Calculated properties

We ran PBE0 on Al2NP [P3m1] and found that its calculated minimum direct band gap is 0.888 eV.
We ran DFT-PBE on Ge3Si11 [Imm2] and found that its calculated minimum direct band gap is 0.485 eV.
We ran DFT-PBE on BiSbS3 [Cc] and found that its calculated minimum direct band gap is 1.606 eV.
When Ta3Al3N8 [Pm] (+0.75% (001) biaxial strain) is calculated with DFT-PBEsol, the calculated minimum direct band gap is 2.433 eV.
When TiZrBa2O6 [P4/mmm] is calculated with DFT-PBE, the calculated minimum direct band gap is 1.983 eV.
When CdI2-type magnesium iodide [P-3m1] (-2% (0001) biaxial strain) is calculated with DFT-PBE, the calculated minimum direct band gap is 3.857 eV.
When Ni4Lu3YSb4 [P-43m] (at 12 gigapascals) is calculated with DFT (r2SCAN), the calculated minimum direct band gap is 0.380 eV.
We ran HSE06@PBE on SnSiS2Se2 [C2] and found that its calculated minimum direct band gap is 2.633 eV.
We ran hybrid DFT (HSE06) on GaAl2ScO6 [R3] and found that its calculated minimum direct band gap is 6.647 eV.
When Cd2SSe [P3m1] is calculated with hybrid DFT (HSE06), the calculated minimum direct band gap is 1.736 eV.
When Sn3Zn2O8 [C2/m] (at 1.5 gigapascals) is calculated with PBE+D3(BJ), the calculated minimum direct band gap is 1.216 eV.
When AlGa6InN8 [Cm] is calculated with DFT (LDA), the calculated minimum direct band gap is 1.537 eV.
When Sn2Ge2SeTe3 [Cm] (-1.5% [001] uniaxial strain) is calculated with HSE06@PBE, the calculated minimum direct band gap is 0.687 eV.
We ran DFT (LDA) on Zr3HfO8 [I-42m] and found that its calculated minimum direct band gap is 4.097 eV.
When HfAl2CaO6 [R32] is calculated with GLLB-SC, the calculated minimum direct band gap is 6.748 eV.
When Pb6SeTe5 [C2/m] (-1.2% (100) biaxial strain) is calculated with DFT-PBE, the calculated minimum direct band gap is 0.699 eV.
When a sheet of PtSSe (+0.8% biaxial strain in its plane) is calculated with rev-vdW-DF2, the calculated minimum direct band gap is 1.575 eV.
When BiAgO2 [Pmc21] (+1% (001) biaxial strain) is calculated with HSE06@PBE, the calculated minimum direct band gap is 1.739 eV.
We ran hybrid DFT (HSE06) on K2S (potassium sulfide) [P63/mmc] and found that its calculated minimum direct band gap is 3.286 eV.
When Ag2TaSbO6 [R-3] (+5.4% shear strain between [1-100] and [0001]) is calculated with HSE06@PBE, the calculated minimum direct band gap is 3.383 eV.
We ran DFT-PBEsol on rock salt magnesium oxide (-1.2% (001) biaxial strain) and found that its calculated minimum direct band gap is 4.465 eV. Measurements on unstrained MgO (Fm-3m) find a band gap of 7.77 eV (reflectance).
We ran DFT (LDA) on SrLaScO4 [I4mm] and found that its calculated minimum direct band gap is 3.257 eV.
When luzonite-type InGa3N4 is calculated with PBE+D3, the calculated minimum direct band gap is 0.870 eV. Experimentally, InGa3N4 (alloy, P63mc) has a band gap of 2.55 eV (film, 105 nm, 295 K, optical transmission).
We ran HSE06@PBE on SnO (tin monoxide) [Pmn21] (-0.5% (010) biaxial strain) and found that its calculated minimum direct band gap is 2.514 eV. In the lab, unstrained SnO (P4/nmm) shows a smallest direct gap of 2.27 eV.